Formula & Space group & Case & Functional & Calculated electronic band gap [eV] & measured \\
\hline
Ga4BP5 & #160 & - & evGW0@PBEsol & 1.54 & - \\
TiPdAu & #107 & -0.5% equibiaxial strain in (110) & HSE06 & 0.00 & - \\
LaNiZnGe2 & I-4m2 & on the lattice of LaPdZnGe2 & SCAN+rVV10 & 0.00 & - \\
VIrMn & P63/mmc & - & HSE06 & 0.00 & - \\
Ti2RhPt & #123 & - & HISS & 0.00 & - \\
InGeSb & Cm & - & HSE06 & 0.00 & - \\
wulfenite (lead molybdate) & #88 & at 3 gigapascals & rMS-RPBEl & 2.62 & - \\
SrPtH4 & #71 & in the CaPtH4 lattice & HSE06 & 2.04 & - \\
CaAu2P4 & I4/mmm & - & HSE06 & 0.00 & - \\
SrPd2Al3 & #191 & in the SrCu2Al3 lattice & AM05 & 0.00 & - \\
TiV2Cu & #216 & - & vdW-DF-C09 & 0.00 & - \\
CaPdAu & #74 & - & optPBE-vdW & 0.00 & - \\
Na3Ir3Se5S & #8 & - & r²SCAN+SOC & 1.09 & - \\
Ba5In & P4/mmm & +2.4% biaxial strain in the (100) plane & rev-vdW-DF2 & 0.00 & - \\
zincblende magnesium selenide & #216 & - & mBJ & 4.04 & band gap 4.05 eV (zinc blende, 300 K) \\
Ge3SnO8 & Pmmm & - & DD-RSH-CAM & 4.71 & - \\
SrCaSe6 & #81 & in the SrCaS6 lattice & HSE06 & 1.61 & - \\
Li2SrSnTeSe3 & #8 & - & HSE06 & 2.15 & - \\
Sc3InGaN5 & #44 & - & MN12-SX & 2.38 & - \\
NaLiAg2HfS4 & P-42m & - & evGW0@r²SCAN & 3.19 & - \\
Ba3MoS6 & #12 & - & r²SCAN50+SOC & 2.63 & - \\
Li3MoO3F3 & R3 & +2% biaxial strain in the (0001) plane, other dimensions held & LDA & 3.96 & - \\
La2NiCuC & #123 & in the La2NiZnC lattice & HISS & 0.00 & - \\
HfZr2SiC4 & #156 & +0.75% equibiaxial strain in (11-20) & HSE06 & 1.35 & - \\
D022 VNi3 & - & under +2.25% shear between [100] and [001] & r²SCAN+rVV10 & 0.00 & - \\
stibnite (antimony trisulfide) & - & - & r²SCAN+rVV10 & 1.47 & band gap 1.7 eV (orthorhombic, 300 K) \\
Ag3AuSe2 & #166 & - & MS1 & 1.59 & Ag3AuSe2 (I4132): band gap 0.9 eV (powder, diffuse reflectance) \\
MgZr3N & #47 & -2.4% equibiaxial strain in (100) & HISS & 0.00 & - \\
In2Ga2Sb3As & P3m1 & - & r²SCAN+D4 & 0.00 & - \\
barium aluminum niobate (Ba2AlNbO6) & #225 & uniaxially strained by +3% along [111] & HSE06 & 4.33 & - \\
WNiB & Cmcm & - & r²SCAN+rVV10 & 0.00 & - \\
bismuth niobate (BiNbO4) & #13 & in the InNbO4 lattice & evGW0@r²SCAN & 3.28 & unstrained BiNbO4 (phase not stated): band gap 3.5 eV \\